LaNbO4 (lanthanum niobate) in I4_1/amd / SCAN / average volume per atom: 16.3 Å³ per atom [experimental value: LaNbO4 (C2/c): volume = 13.85 Å³/atom (diffraction)]
Bi in Pnma, started as P21/m / GGA-PBEsol / mass per unit volume: 10.46 g/cm^3 / mean distance to the closest neighbouring atom: 3.213 Å / unit cell dimension a: 6.371 Å / lattice parameter b: 4.598 Å / c-axis lattice parameter: 4.531 Å / smallest separation between any bismuth atom and another atom: 3.213 Å [experimental value: Bi (native bismuth, R-3m): density = 9.8 g/cm³]
RbNbO3 (rubidium niobate) in R3m / HSE / average volume per atom: 13.7 Å³ per atom [experimental value: RbNbO3 (P-1): volume = 17.24 Å³/atom (diffraction)]
BaCo6As2 in P4/mmm, +0.8% biaxial strain in the (001) plane / GGA-PBEsol / calculated band gap: 0.00 eV
Cd2HgZnS4 in Cm / MACE-MPA-0 (machine-learned potential) / K0: 53 GPa
Mn5 Ru1 in Amm2 / HSE (remark: doubtful: it relaxed to a cell whose proportions differ from the given one's by over 8%) / calculated band gap: 0.00 eV
Hg2 Mg1 S1 Te2 in I-4m2, +0.5% (110) biaxial strain / GAM / average volume per atom: 34.4 Å³ per atom
chalcopyrite CuBSe2 in I-42d, -4.5% (001) biaxial strain / GGA-PBEsol / absorption edge at α = 10 μm⁻¹: 2.390 eV / spectral reflectance at 589 nm: 36.39 % / 589 nm refractive index: 4.040 / extinction coefficient κ (λ = 589 nm): 0.057 / 193 nm refractive index: 2.607 / extinction coefficient κ (λ = 193 nm): 2.130
F6 Rh1 Zn1 in R-3 / r²SCAN / maximum atom-resolved spin moment: 0.735 μB
HfV4C4P in I4/mmm / SCAN+rVV10 (remark: doubtful: it includes the strain energy of another functional's geometry) / formation energy from the elements: -0.26 eV per atom
Hg1 S2 Te1 Zn2 in I-4m2 / GGA-PBEsol / mh* (harmonic average over directions): 0.130 m_0
N6 O1 Sb4 in Pnnm / r²SCAN / GH: 22.68 GPa / Young's modulus (Voigt–Reuss–Hill average): 60.93 GPa / Hill-averaged Poisson ratio: 0.343 / longitudinal wave velocity of the polycrystalline aggregate: 4.784 km/s / polycrystalline shear wave velocity: 2.338 km/s